C3H8Cl5N2NaO2Os (P-1): theory against experiment

Volume. Calculations give 13.16 Å³/atom with r²SCAN+rVV10. Experiment gives 13.57 Å³/atom (100 K, diffraction).